Computed values

| Compound | Space group | Case | Theory | Remark | Magnetization M [μB/atom] | lab value |
|---|---|---|---|---|---|---|
| MnCl2 | R-3m | in the NiCl2 lattice | DFT (LDA) | - | 1.7 | - |
| SnGaNiMn | F-43m | - | PW91 | - | 1.0 | - |
| BiCe2O2 | I4/mmm | (100) in-plane biaxial strain of -3% | DFT-PBEsol | - | 0.2 | - |
| NaFeO2 | C2/m | +2% biaxial strain in the (001) plane | DFT-HSE06 | - | 0.0 | unstrained NaFeO2 (R-3m): saturation moment per atom 1.25 μB (in a saturating field, pulsed-field magnetization to 25 T) |
| Ni2Ca | Fd-3m | in the CaPd2 lattice | DFT (LDA) | - | 0.1 | - |
| PdNi6 | Immm | - | revPBE | - | 0.6 | - |
| Co8W3Ti | P-4m2 | - | DFT-PBE | doubtful: the run may have ended in a false, metastable or unconverged electronic or spin state | 0.0 | - |
| InVCSn | P3m1 | - | DFT-r2SCAN | - | 0.4 | - |
| MoCrFe2O8 | C2/m | - | DFT-r2SCAN | - | 0.7 | - |
| MnCdTe2 | Cm | +3% uniaxial strain parallel to [100] | PBE+U | - | 0.0 | - |
| Mn2IrBa3O9 | R3m | (0001) in-plane biaxial strain of -1.5% | DFT-PBEsol | - | 0.1 | - |
| EuNi10P2 | P4/nmm | - | PBE+U | - | 0.5 | - |